Calculated properties

orthorhombic InSnO3Br in Pmmm, orthorhombic, antimony substituting for tin (Sb_Sn), 1 in 4 / GGA-PBE / average DOS within approximately ±0.4 eV of the Fermi level 0.076 states/eV per atom
β-Sn3N4(0001) surface, 8.6 Å film / HSE / electron affinity (EA) 5.33 eV
ordered In0.5Ga0.5Se, zinc substituting for indium (Zn_In) in a sheet, 1 in 8 / r²SCAN+rVV10 (remark: doubtful) / E_vac − E_VBM 5.47 eV
face-centered cubic Ag / PW91 / atomic volume 17.8 A^3/atom [expt.: volume 17.05 Å³/atom (293 K, diffraction)]
Rh3Si2 in P-3m1 / GGA-PBEsol / average DOS within approximately ±0.4 eV of the Fermi level 0.232 states/eV per atom
HfTi6N7 in I4/mmm, S substituting for N (site 3 of 4), 7.14% S / r²SCAN / lattice parameter a 3.016 angstrom / unit cell dimension c 32.17 angstrom / doped-site bond distance d_avg, averaged over the 6 nearest neighbours 2.507 angstrom / relative change in mean atomic volume 5.780 %
rhombohedral PdCuSn2 in R3, rhombohedral / GGA-PBEsol / average DOS within approximately ±0.4 eV of the Fermi level 0.390 states/eV per atom
wurtzite InN in P63mc, hexagonal, neutral nitrogen self-interstitial (N_i), 36-atom cell / GGA-PBEsol / largest host-atom relaxation distance 0.674 angstrom
rhombohedral Ca2P in R-3m, rhombohedral / GGA-PBEsol / atomic volume 33.5 A^3/atom
orthorhombic SiO2(110) surface in C2221, orthorhombic, 12.9 Å film / LDA / electron affinity (EA) 4.80 eV [expt.: SiO2 (amorphous): electron affinity 0.9 eV (298 K)]
monoclinic ordered In0.8Al0.2P0.6Sb0.4(010) surface in Cm, monoclinic, 4.3 Å film / GGA-PBEsol / computed direct band gap 1.473 eV
orthorhombic AgCuAl in Imm2, orthorhombic, neutral aluminum vacancy (V_Al), 27-atom cell, from the pure elements / r²SCAN (remark: doubtful: it includes the strain energy of another functional's geometry) / energy of formation 1.10 eV
monoclinic HfO2(001) surface, 7.8 Å film / GGA-PBE (remark: doubtful: the cells may differ in a second way, such as a distortion that only some of them made, so their differences needn't come from the stated change) / E_vac − E_VBM 7.17 eV
alpha-GaF3 / PET-MAD-S 1.6 (machine-learned potential) / K_0 42 GPa [expt.: bulk modulus 28 GPa (powder, angle-dispersive X-ray diffraction up to 10 GPa)]
trigonal MgZn5O6 in P3m1, trigonal, neutral oxygen vacancy (V_O) (site 4 of 6), 36-atom cell, from the pure elements / PBE+D3(BJ) (remark: doubtful: it includes the strain energy of another functional's geometry) / energy of formation 4.57 eV
CdO in Fm-3m, (001) surface, 7.0 Å film / PW91 (remark: doubtful) / WF 4.85 eV
vacancy-ordered double perovskite Cs2SnCl6(110) surface in Fm-3m, cubic, 7.3 Å film / HSE06@PBE / computed band-gap energy 4.33 eV [expt.: bulk Cs2SnCl6 (vacancy-ordered double perovskite, Fm-3m): band gap 3.9 eV]
tetragonal Hf3Si2 in P4/mbm, tetragonal, neutral hafnium vacancy (V_Hf) (6-fold site), 30-atom cell, Hf-rich / GGA-PBEsol / energy of formation 4.09 eV
orthorhombic ordered Zr0.5Ti0.5WN(010) surface in Amm2, orthorhombic, 3.5 Å film / GGA-PBE / WF 4.39 eV
Si2N2O in Cmc21, (010) surface, 11.0 Å film / MACE-MPA-0 (machine-learned potential) / specific surface energy 1.96 J m⁻²
trigonal B6N3AsP2 in P31m, trigonal / GFN1-xTB (tight binding) / atomic volume 9.2 A^3/atom
YCI in C2/m / r²SCAN+rVV10 / average DOS within approximately ±0.2 eV of the Fermi level 0.296 states/eV per atom
monoclinic Sb2SeTe2(010) surface in Pm, monoclinic, 14.7 Å film / HSE / computed band-gap energy 0.73 eV [expt.: bulk Sb2SeTe2 (alloy, R-3m): band gap 0.24 eV (300 K, infrared transmission)]
trigonal ordered Cd0.5Hg0.5Te(11-20) surface in P3m1, trigonal, 9.2 Å film / HSE06+D4 / computed band-gap energy 1.92 eV